Calculated properties

compound	symmetry	theory	calculated bandgap [eV]	experimental value
C8 Ge1 Si7	Pm	DFT-PBEsol	1.9	-
Mo1 S8 W3	P-6m2	DFT (LDA)	0.8	Mo0.25W0.75S2 (alloy, P63/mmc): optical gap = 1.9 eV (1 layer, reflectance contrast at room temperature)
Bi3 Ga2 Sb1 Tl2	Pm	DFT-PBEsol	0.0	-
Ag2TaNbO6	R3	DFT-PBE	1.6	-